First-principles data

Task: estimate the DFT-HSE06 result for strontium metatantalate (P-31m).
Answer: calculated band gap 6.06 eV
When SrTa2O6 (Pnma) is measured, the band gap is 4.4 eV (powder, diffuse-reflection absorption spectroscopy).

Q: What does DFT-HSE06 give for BaCa4Si2N6 (C2/c)?
A: The calculated band gap is 3.21 eV.

Task: estimate the DFT-HSE06 result for Zn23Be2S24 (P1).
Answer: calculated band gap 2.76 eV

Task: estimate the DFT-HSE06 result for Ge2MoN4 (Imma).
Answer: calculated band gap 0.00 eV

Task: estimate the DD-RSH-CAM with spin-orbit coupling result for PbBi6O8(SO4)3 (P-1).
Answer: calculated band gap 2.55 eV

Task: estimate the DFT-r2SCAN result for KNaY2ZrSb2Cl2 (P4/nmm).
Answer: calculated band gap 0.00 eV

Q: What does an optimally tuned hybrid with spin-orbit coupling give for Li4Sr2BiSbI2 (R3m)?
A: The calculated band gap is 1.41 eV.

Task: estimate the DFT-HSE06 result for MgGaAlTe2Se2 (C2).
Answer: calculated band gap 2.63 eV

Q: What does DFT-HSE06 give for PtGe2O6 (Pbcn)?
A: The calculated band gap is 3.56 eV.

Task: estimate the DFT-HSE06 result for Sm3Sc(HO2)(SeO4)4(OH)3·4H2O (P1) (remark: 4f levels left out).
Answer: calculated band gap 4.69 eV

Task: estimate the DFT-r2SCAN result for HfOsIrIn (F-43m).
Answer: calculated band gap 0.00 eV

Q: What does DFT-HSE06 give for AgAu2Sc3O6 (C2/m)?
A: The calculated band gap is 3.18 eV.

Q: What does DFT-HSE06 give for Ba2CdSeO6 (Fm-3m)?
A: The calculated band gap is 1.80 eV.

Task: estimate the DFT-HSE06 result for Ca3Al2Te2O12 (I4_1/acd).
Answer: calculated band gap 4.81 eV

Q: What does DFT-HSE06 give for TaS2Br2 (Fddd)?
A: The calculated band gap is 2.47 eV.

Q: What does DFT-r2SCAN give for Sr2AgSF3 (P4/nmm)?
A: The calculated band gap is 1.86 eV.

Q: What does HSE06+D3 give for luzonite-type In0.25Ga0.75As?
A: The calculated band gap is 1.16 eV.
Measurements on In0.25Ga0.75As (alloy, F-43m) find a band gap of 1.18 eV (film, strained on GaAs, optical measurement).

Task: estimate the DFT-HSE06 result for Ba8Ta16PoO24(PO3)(PO4)15 (P1).
Answer: calculated band gap 2.54 eV

Q: What does DFT-HSE06 give for Ba2BiAlO6 (P2_1/m)?
A: The calculated band gap is 2.43 eV.

Q: What does DFT-HSE06 give for GdGe39AsSe32S7 (P1)?
A: The calculated band gap is 1.47 eV.

Q: What does DFT-HSE06 give for CsTaS3 (Cmc2_1)?
A: The calculated band gap is 1.13 eV.

Task: estimate the DFT-r2SCAN result for Ni4Al3Si (P2_1).
Answer: calculated band gap 0.00 eV

Q: What does DFT-HSE06 give for BaSr8Mo3O18 (P1)?
A: The calculated band gap is 3.65 eV.

Task: estimate the DFT-HSE06 result for KGaOS (Cmcm).
Answer: calculated band gap 3.86 eV